With r2SCAN meta-GGA, we obtain for Cr5Ag7O12 in C2 a magnetization M of 0.6 μ_B/atom.

Calculations on Ge2SiC in Pmm2 (at 3 GPa) with vdW-DF-cx yield a near-Fermi-level density of states (DOS, window half-width ≈ 0.2 eV) of 0.142 states/eV per atom.

Calculations on In$_2$PAs in #115 with GFN1-xTB (tight binding) yield a frequency of the lowest Γ-point optical mode (negative values denote imaginary frequencies) of 33.36 1/cm.

With PBE+D3(BJ), we obtain for α-GaPO4 in P3121 (+2% biaxial strain in the (0001) plane) (remark: doubtful) a m$_h$* (harmonic average over directions) of 5.419 m₀.

With optB88-vdW, we obtain for GaScBN3 in P3m1 a calculated energy gap of 2.1 eV.

With DFT (PBE), we obtain for W$_2$MoO$_9$ in #164 (+3% biaxial strain in the (0001) plane) (remark: doubtful) an E(ε) − E(0) of 21.49 meV/atom.

With optB88-vdW, we obtain for a sheet of CrTaSe4 (+1.6% uniaxial strain along a shortest lattice vector) a calculated energy gap of 0.0 eV.

Calculations on Ga$_5$AlSb$_6$ in #157 with DFT (PBEsol) yield a density of 5.364 g/cm^3, an average nearest-neighbor distance ⟨d$_{NN}$⟩ of 2.642 angstrom, a cell length a of 7.462 angstrom, a unit-cell edge length c of 7.102 angstrom and an average Sb-site bond length (4 nearest neighbors) of 2.647 angstrom.

With PET-OMat-S (machine-learned potential), we obtain for B2 HgMn (+0.5% uniaxial strain along [001]) an E(ε) − E(0) of 0.050 meV/atom and an axial stress under uniaxial loading (tensile positive) of 0.123 GPa.

With GW (G0W0@PBE), we obtain for cubic KCaF$_3$ a calculated energy gap of 9.9 eV. Measurements on KCaF3 (Pnma) find a band gap of 10.86 eV.

With PET-OMAD-S (machine-learned potential), we obtain for Pb$_3$S$_2$Se in #65 an average volume per atom of 27 A^3/atom.

With SevenNet-0 (machine-learned potential), we obtain for LiLaMo$_2$O$_8$ in #82 a frequency of the lowest Γ-point optical mode (negative values denote imaginary frequencies) of -182.1 1/cm.

Calculations on PdPtSi$_2$ in #11 with r²SCAN+rVV10 (remark: doubtful: it includes the strain energy of another functional's geometry) yield an E$_{form}$ of -0.6 eV/atom.

With DFT (PBE), we obtain for TaNbRu$_5$Ir in #25 a near-Fermi-level density of states (DOS, window half-width ≈ 0.2 eV) of 1.082 states/eV per atom.

Calculations on WMoS$_4$ in #187 (at 3 GPa) with GFN1-xTB (tight binding) yield a calculated direct gap E$_g$,dir of 1.339 eV. Experiment gives Mo0.5W0.5S2 (alloy, P63/mmc) at ambient pressure a smallest direct gap of 1.86 eV (300 K, A exciton transition energy, exciton binding not added).

With PET-OMAD-S (machine-learned potential), we obtain for CuAu-ordered AlInAs$_2$ in #115 (-0.8% uniaxial strain along [110]) an E(ε) − E(0) of 0.266 meV/atom and an axial stress under uniaxial loading (tensile positive) of -0.403 GPa.

Calculations on ilmenite-type NaBiO$_3$ with DFT (PBE) yield an electron effective mass of 0.36 m₀.

Calculations on CoNiO$_2$ in #166 (+1.5% uniaxial strain along [0001]) with PET-OMat-S (machine-learned potential) yield an E(ε) − E(0) of 1.394 meV/atom and an axial stress under uniaxial loading (tensile positive) of 3.132 GPa.

Calculations on LiFe2Co3O8 in R3m with PBE+U yield a magnetization M of 0.0 μ_B/atom.

With GLLB-SC, we obtain for WMoSe$_4$ in #187 (-1% biaxial strain in the (0001) plane) a m$_h$* (harmonic average over directions) of 0.950 m₀.

With BLYP, we obtain for Y3Sc2Al2N7 in R3m (remark: doubtful: it includes the strain energy of another functional's geometry) an E$_{form}$ of -1.8 eV/atom.

With DFT (PBE), we obtain for Ga$_5$As$_3$Sb$_2$ in #160 (at 6 GPa) an average volume per atom of 24 A^3/atom.

With PET-OMat-S (machine-learned potential), we obtain for CoAl in #166 (-1% biaxial strain in the (0001) plane) an average volume per atom of 13 A^3/atom.

With r2SCAN meta-GGA, we obtain for YNbO4 in P21 a calculated energy gap of 3.0 eV. In experiments on YNbO4 (monoclinic fergusonite, C2/c), the band gap is 4.56 eV (powder, 300 K, diffuse reflectance).